Simulation summary

According to r²SCAN, LuTiGe in P4/nmm, #129 has an average DOS within approximately ±0.2 eV of the Fermi level of 0.733 states/eV per atom, a Drude plasma energy ħω_p averaged over directions of 2.647 eV, a free-carrier plasma energy in the ab plane of 2.972 eV, a c-axis Drude plasma frequency of 1.830 eV, an orientationally averaged ρλ figure of merit of 22.03 10⁻¹⁶ Ω m² and a ρ_0λ within the basal plane of 17.56 10⁻¹⁶ Ω m². At the MS0 level, ordered InP₀.₇₅As₀.₂₅ in P3m1, #156 shows a conduction-band effective mass of 0.06 mₑ. At the HSE06 level, ordered Cd₀.₂₅Hg₀.₂₅Zn₀.₅S in Amm2, #38 shows a calculated lowest direct band-gap energy E_dir of 1.967 eV. At the r²SCAN+D3(BJ) level, ordered WS₁.₅Te₀.₅ in P3m1, #156 (+2% strain along the [112̄0] axis, no transverse cell relaxation) shows a ΔE vs. the undeformed cell of 5.258 meV per atom and a uniaxial stress (tension positive) of 4.190 GPa. At the GGA-PBEsol level, ordered Sc₀.₅In₀.₂₅Al₀.₂₅N in R3̄m, #166 (-1% [0001] uniaxial strain) shows a cell parameter a of 3.148 Å, a cell parameter along the c axis of 30.03 Å, a theoretical density of 5.562 g/cm^3, a mean nearest-neighbour distance of 2.183 Å, a shortest Al–X distance (X in the first shell) of 2.131 Å and a longest Al bond length in the first coordination shell of 2.131 Å. At the SCAN+rVV10 level, MnZnSe₂ in P4̄m2, #115 (remark: not the ground state) shows a conduction-band effective mass of 0.82 mₑ. According to HSE06, AuAl₄Si in P4/mmm, #123 has a calculated bandgap energy of 0.00 eV. At the r²SCAN level, In₂GaBSb₃P in Pmm2, #25 shows an E_f of -0.01 eV atom⁻¹. According to GW (G₀W₀@r²SCAN), ordered K₁.₅Na₁.₅H₂F in Cm, #8 has a calculated bandgap energy of 6.20 eV. According to LDA, Ca₂PI in R3̄m, #166 has a V/N of 27.3 Å3/atom. In experiments on Ca2PI (R-3m), the volume is 29.75 Å³/atom (diffraction). According to r²SCAN+D3(BJ)-ATM, Cd₃In₂O₆ in R3m, #160 has an E_f of -1.45 eV atom⁻¹. At the SCAN level, LiCuIn2Te3Se in Cm (remark: doubtful: it includes the strain energy of another functional's geometry) shows a mixing energy relative to LiCuIn₂Te₄ and LiCuIn₂Se₄ in the I4̄2m structure of 6.978 meV per atom. According to LDA, ordered In₀.₅Ga₀.₅S in Ima2, #46 has an E_f of -0.63 eV atom⁻¹. At the r²SCAN level, TiPb in Cmcm, #63 shows a softest optical mode frequency at q = 0 (negative if unstable) of 35.09 cm⁻¹. At the GGA-PBEsol level, Al₃As₂Sb in P3m1, #156 shows a V/N of 25.0 Å3/atom. According to r²SCAN+D3(BJ), Cs₂NaGaH₆ in Fm3̄m, #225 has an E_f of -0.25 eV atom⁻¹. According to GGA-PBEsol, PbCd3Se2Te2 in Cm (remark: without LO-TO splitting) has a maximum zone-center phonon frequency (no LO-TO splitting) of 142 cm⁻¹. At the HSE06+BSE level, Mg3ZnO4 in R-3m shows a lowest direct exciton binding energy of 0.694 eV and a n(589 nm) with excitonic effects of 1.831. According to r²SCAN, PdIn in R3̄m, #166 has a V/N of 17.4 Å3/atom. According to GGA-PBEsol, TiAg2In in Fm-3m (remark: without LO-TO splitting) has a maximum zone-center phonon frequency (no LO-TO splitting) of 180 cm⁻¹. At the r²SCAN level, LaLuAg2O2 in Imma shows an E_f of -2.13 eV atom⁻¹. At the HSE06 level, LaSH in P6̄m2, #187 shows a calculated lowest direct band-gap energy E_dir of 3.476 eV. At the HSE06 level, ZrNbAl₄ in F4̄3m, #216 shows a softest optical mode frequency at q = 0 (negative if unstable) of 148.4 cm⁻¹. At the r²SCAN level, Ba₂Zn₃ in Immm, #71 (lattice parameters set to Ca₂Zn₃ values) shows an average DOS within approximately ±0.2 eV of the Fermi level of 0.479 states/eV per atom, a Drude plasma energy ħω_p averaged over directions of 4.092 eV and an orientationally averaged ρλ figure of merit of 17.72 10⁻¹⁶ Ω m². According to GGA-PBEsol, Ba₄BiTe₂I in I4/mmm, #139 has a θ_D from elastic constants of 158.7 K. According to MS-B86bl, BiSbNb₂O₈ in I4̄, #82 has a conduction-band effective mass of 0.95 mₑ. According to HISS, Cu₆MgAl in P6̄m2, #187 (lattice parameters set to Cu₆ZnAl values) has a calculated bandgap energy of 0.00 eV. At the vdW-DF3-opt2 level, Sc2YGaN4 in C2/m shows a V/N of 11.8 Å3/atom. According to r²SCAN, BaAg₂Sn in R3̄m, #166 has a theoretical density of 6.849 g/cm^3, a mean nearest-neighbour distance of 2.976 Å, a cell parameter a of 4.854 Å, a cell parameter along the c axis of 16.82 Å and a ⟨d_NN⟩ (Ag site, 10-fold coordination) of 3.172 Å. At the r²SCAN level, AgY₂AsTe₂ in I4̄m2, #119 shows a direction-averaged hole mass m_h (harmonic mean) of 0.693 mₑ. According to PET-OMAD-S (machine-learned potential), ScTiRh in P4/nmm, #129 has an elastic stiffness c44 of 51.23 GPa, a Poisson's ratio ν_H in the Hill approximation of 0.302, a longitudinal wave velocity of the polycrystalline aggregate of 5.109 km s⁻¹, a v_t (polycrystal) of 2.723 km s⁻¹ and a θ_D from elastic constants of 352.1 K. At the HSE06 level, ordered RbCd₀.₅Zn₀.₅Sb in P6̄m2, #187 shows a conduction-band effective mass of 0.06 mₑ.